r²SCAN predicts that tetragonal MnSn2 (I4/mcm) has a net magnetic moment μ of 0.9 μB per atom.
HSE predicts that the (0001) face of hexagonal CrCu3Pd3 (P63/m) (8.8 Å thick film) (remark: not the ground state) has a net magnetic moment μ of 0.7 μB per atom.
r²SCAN gives orthorhombic Mg2MnSe3 (Imm2) (remark: not the ground state) a net magnetic moment μ of 0.8 μB per atom.
HSE gives Co3Pt2Cu7 (P2/m) a net magnetic moment μ of 0.5 μB per atom.
HISS predicts that SmN (Fm-3m) has a net magnetic moment μ of 2.5 μB per atom. Experimentally, it has a net moment of 0.0175 μB/atom (roughly, with spin and orbital parts nearly cancelling).
HSE gives the (10-10) face of hexagonal CoGa3Ge2La3 (P-62m) (6.2 Å thick film) a net magnetic moment μ of 0.1 μB per atom.
HSE predicts that the (100) surface of TiFe2Al5 (I4/mmm) (3.9 Å film) has a net magnetic moment μ of 0.8 μB per atom.
GGA-PBEsol gives the (010) face of orthorhombic Mn2O8WZr (Cmmm) (10.5 Å thick film) (remark: not the ground state) a net magnetic moment μ of 0.7 μB per atom.
PBEsol+SOC predicts that monoclinic Ce2Mg4NiPt (Pm) has a net magnetic moment μ of 0.1 μB per atom.
r²SCAN predicts that the (11-20) surface of Co2NiCu (P3m1) (7.4 Å film) has a net magnetic moment μ of 1.1 μB per atom.
r²SCAN predicts that the (100) face of orthorhombic Co2Ni3Pd2 (Imm2) (3.9 Å thick film) has a net magnetic moment μ of 1.1 μB per atom.
HISS gives the (110) surface of MnZn2N3 (Cmc21) (9.4 Å film) (remark: not the ground state) a net magnetic moment μ of 0.3 μB per atom.
GGA-PBEsol gives Nb5Co5RuPt (Imm2) a net magnetic moment μ of 0.0 μB per atom.
sX-LDA gives the (110) face of cubic F6FeFr3 (Fm-3m) (13.5 Å thick film) a net magnetic moment μ of 0.5 μB per atom.
GGA-PBEsol predicts that K2CuO2 (I4/mmm) has a net magnetic moment μ of 0.2 μB per atom.
r2SCAN+rVV10 predicts that the (010) face of orthorhombic CoSnZn (Ama2) (8.1 Å thick film) has a net magnetic moment μ of 0.4 μB per atom.
HSE12s gives the (100) face of tetragonal Pd3Rh (I4/mmm) (7.7 Å thick film) a net magnetic moment μ of 0.7 μB per atom.
BEEF-vdW gives tetragonal FePd8 (I4/mmm) a net magnetic moment μ of 0.7 μB per atom.
r²SCAN predicts that the (10-10) face of hexagonal Fe3SiW2 (P63/mmc) (4.1 Å thick film) has a net magnetic moment μ of 1.3 μB per atom.
SOGGA predicts that tetragonal CoFeLa2N2Sn2 (P-4m2) has a net magnetic moment μ of 0.4 μB per atom.
r2SCAN0 gives tetragonal Cs2F2I4Ru (I4/mmm) a net magnetic moment μ of 0.2 μB per atom.
GGA-PBEsol gives the (110) surface of Ti2V2Mn (I4/mmm) (6.4 Å film) a net magnetic moment μ of 0.2 μB per atom.
r²SCAN predicts that the (110) face of rock-salt AmP (10.0 Å thick film) has a net magnetic moment μ of 3.0 μB per atom.
OFR2 gives U2Pd2In (P4/mbm) a net magnetic moment μ of 0.9 μB per atom.
HSE gives orthorhombic Cu2La3Sn2 (Immm) a net magnetic moment μ of 0.1 μB per atom.
r2SCAN+SOC gives rhombohedral FOSm a net magnetic moment μ of 1.7 μB per atom.
r2SCAN+rVV10 predicts that the (100) surface of TaCo4Ga3 (I4/mmm) (10.2 Å film) has a net magnetic moment μ of 0.4 μB per atom.
r²SCAN gives monoclinic Ag2Cr2S6Si (C2/m) (remark: not the ground state) a net magnetic moment μ of 0.5 μB per atom.
GGA-PBEsol predicts that MnPbTeO6 (P312) (remark: not the ground state) has a net magnetic moment μ of 0.3 μB per atom.
mTASK gives a nanosheet of monoclinic CrPS3Te (C2/m) (2-layer) a net magnetic moment μ of 0.5 μB per atom.
GGA-PBEsol predicts that the (101) face of tetragonal AuFe2Zr3 (P4/mmm) (5.9 Å thick film) (remark: doubtful) has a net magnetic moment μ of 0.2 μB per atom.
r²SCAN gives the (11-20) surface of Fe5Co (P-3m1) (7.9 Å film) a net magnetic moment μ of 2.6 μB per atom.